First-principles data

| crystal | symmetry | case | functional | result | measured |
|---|---|---|---|---|---|
| WO3 | Pbca | - | DFT (LDA) | V/N 13.0 A^3/atom | WO3 (P21/c): volume 13.22 Å³/atom (diffraction) |
| TaNbSi2 | R-3m | - | WC | average DOS within approximately ±0.2 eV of the Fermi level 0.646 states/eV per atom; average electron speed at the Fermi level 4.892 10⁵ m/s | - |
| 1T-HfSe2 | - | - | DFT-HSE06 | calculated VBM–CBM gap 0.93 eV | band gap 1.31 eV (20 K, transmittance and thermoreflectance) |
| ordered Sn0.5Ge0.5S | - | isolated sheet | rev-vdW-DF2 | length of lattice vector a 3.862 Å; b-axis lattice constant 4.313 Å; mean NN distance 2.500 Å; vertical distance between the top and bottom atoms 8.272 Å; shortest Sn nearest-neighbour distance 2.618 Å; maximum first-shell bond length around tin 2.675 Å | - |
| In4O4SeS | P-6m2 | +1% biaxial strain in the (0001) plane | DFT-r2SCAN | relative change in the (0001) interplanar spacing -0.916 % | - |
| YSbTe2Se | - | sheet | DFT-PBEsol | calculated VBM–CBM gap 1.17 eV | - |
| PdNiGeSi | Pmn21 | +1.6% biaxial strain in the (001) plane, other dimensions held | DFT-PBEsol | average DOS within approximately ±0.2 eV of the Fermi level 0.267 states/eV per atom; energy relative to the unstrained structure 7.624 meV per atom; average in-plane stress (σ_xx + σ_yy)/2 (tensile > 0) 5.406 GPa | - |
| ordered TiSi0.5Ge0.5N2O | P1 | -0.5% (001) biaxial strain | r2SCAN+rVV10 | hole eff. mass (directional harmonic avg.) 1.855 m₀ | - |
| rock-salt SiC | Fm-3m | - | DFT-PBE | incompressibility 245 GPa | SiC (phase not stated): bulk modulus 224 GPa |
| spinel MgSc2S4 | - | I-42d starting geometry | DFT (LDA) | energy relative to the I41/amd phase 0.000 meV per atom | - |
| Ti3PtSi4 | Pm | (001) biaxial strain, ε_∥ = +2%, ε_⊥ = 0 | revTPSS | average DOS within approximately ±0.2 eV of the Fermi level 0.645 states/eV per atom | - |
| Zr3MoSi4 | Pm | constrained to the Ti3MoSi4 lattice | DFT-PBE | mean NN distance 2.463 Å; average nearest-neighbor distance at the 7-coordinate Zr site 2.630 Å | - |
| In2GeSiO7 | Cm | -0.75% biaxial strain in the (100) plane | DFT-PBE | maximum first-shell bond length around indium 2.297 Å; relative change in the (100) interplanar spacing 0.732 % | - |
| InHF | F-43m | - | DFT-PBE | V/N 14.7 A^3/atom | - |
| Mn3InC | Pm-3m | - | DFT-PBE | net spin moment 1.20 μB/atom | - |
| TiAs | F-43m | - | DFT-r2SCAN | average DOS within approximately ±0.2 eV of the Fermi level 0.887 states/eV per atom; average electron speed at the Fermi level 3.102 10⁵ m/s; VRH shear modulus G 6.95 GPa; E_VRH 20.27 GPa; energy relative to the P63/mmc phase 617.7 meV per atom; Poisson's ratio ν_H in the Hill approximation 0.458 | - |